Calculated properties

formula	space group	system	method	remark	result	lab value
tetragonal FeCo₂Ni	#123	biaxial ε∥ = -1%, (100) plane	EAM (force field)	-	average volume per atom 11.1 Å^3/atom	-
cubic AlPt₃	-	-	MACE-MPA-0 (machine-learned potential)	-	arithmetic mean of the Voigt and Reuss shear moduli 86.42 GPa; modulus of elasticity (Hill average) 230.8 GPa; second-order elastic constant C11 308.3 GPa; second-order elastic constant C12 196.2 GPa; second-order elastic constant C44 115.5 GPa; Poisson's ratio (Voigt–Reuss–Hill average) 0.335	-
rhombohedral NaTlF₄	#166	-	PBE	-	electron band mass 0.62 m₀	-
monoclinic W₃MoGeSi₇	#8	biaxial ε∥ = +2.4%, (001) plane	PBEsol	-	average volume per atom 14.1 Å^3/atom	-
tetragonal WMoO₆	#139	-	SevenNet-l3i5 (machine-learned potential)	-	lowest Γ-point phonon frequency excluding acoustic modes (imaginary reported as negative) -228.8 cm^-1	-
rhombohedral germanium monosulfide (GeS)	#160	biaxial ε∥ = +1.5%, (0001) plane	GW (G0W0 from PBE)	doubtful: the step to a band edge, which was taken from another method's bands, may not hold here	computed Eg (direct) 0.212 eV	unstrained GeS (Pnma): smallest direct gap = 1.7 eV (single crystal, 20 K, photoreflectance)
tetragonal Ti₃Al₅	#123	-	PBEsol	-	DOS near EF (about ±0.2 eV) 0.671 states/eV per atom	-
hcp scandium	#194	at 6 GPa	PBEsol	without LO-TO splitting	highest-frequency Γ mode without LO–TO splitting 269 cm^-1	Sc (P63/mmc) at ambient pressure: highest zone-centre phonon = 230.5 cm⁻¹ (inelastic neutron scattering)
C15 ZrMn₂	-	-	PBE	-	DOS near EF (about ±0.2 eV) 1.078 states/eV per atom; spin polarisation near the Fermi level 41.83 %; largest local spin magnetic moment μ_spin 0.926 μ_B	-
2H-silicon	-	biaxial ε∥ = -1%, (101̄0) plane	LDA	-	lowest Γ-point phonon frequency excluding acoustic modes (imaginary reported as negative) 92.46 cm^-1	-
W₂SeTe₃	-	nanosheet	HSE06@PBE	-	computed Eg (direct) 1.698 eV	-
trigonal Ga₂AlN₃	#156	+0.8% uniaxial strain parallel to [0001]	PBEsol	-	strain energy 0.791 meV/atom; axial stress under uniaxial loading (tensile positive) 3.004 GPa	-
monoclinic Gd₂AlGaO₆	#8	-	PBEsol	-	average volume per atom 12.9 Å^3/atom	-
rhombohedral MgNiTi₂O₆	#146	biaxial ε∥ = +2%, (0001) plane	PBEsol	doubtful	computed Eg 1.08 eV	-
Ge3Si7	Cm	+3% shear strain between [001] and [010]	PBE0@PBE	-	computed Eg (direct) 2.068 eV	-
rhombohedral molybdenum disulfide	-	+3.6% uniaxial strain parallel to [112̄0]	PBE+D3(BJ)	-	lattice constant a 3.159 Å; lattice parameter c 17.82 Å; mass per unit volume 5.066 g/cm^3; mean nearest-neighbor separation 2.388 Å; d_min(S–first shell) 2.388 Å; longest S–X distance (X = first-shell neighbor) 2.419 Å	unstrained MoS2 (3R, R3m): density = 5.0098 g/cm³ (single crystal); unstrained MoS2 (molybdenite-3R, R3m): a = 3.16, c = 18.45 Å
ZrNb3Si4	Pmm2	-	PBE	-	enthalpy of formation -0.38 eV atom⁻¹	-
trigonal PbSi₂C₃	#156	-	GW (G0W0 from LDA)	-	computed Eg (direct) 1.841 eV	-
W3MoS6Te2	Pm	-	PBE+D3(BJ)	-	enthalpy of formation -0.72 eV atom⁻¹	-
tetragonal MoNi	#123	-	PBEsol	-	DOS near EF (about ±0.2 eV) 1.058 states/eV per atom; average band velocity magnitude at EF 3.974 10⁵ m/s; arithmetic mean of the Voigt and Reuss shear moduli 101.6 GPa; modulus of elasticity (Hill average) 269.7 GPa; second-order elastic constant C11 461.9 GPa; second-order elastic constant C12 114.3 GPa	-
hexagonal zirconium nitride (ZrN)	#194	biaxial ε∥ = +0.8%, (0001) plane	PBEsol	without LO-TO splitting	highest-frequency Γ mode without LO–TO splitting 638 cm^-1	-
Cs3BrI2	C2/m	at 6 GPa	PBE0@PBE	-	computed Eg (direct) 5.324 eV	-
trigonal CdGe₂I₆	#164	-	LDA	-	hole effective mass mh* harmonically averaged over directions 0.978 m₀	-
quartz (silica)	#154	-1.5% uniaxial strain parallel to [11̄00]	PET-OMAD-S (machine-learned potential)	-	average volume per atom 12.7 Å^3/atom	unstrained SiO2 (P3221): volume = 12.57 Å³/atom (diffraction)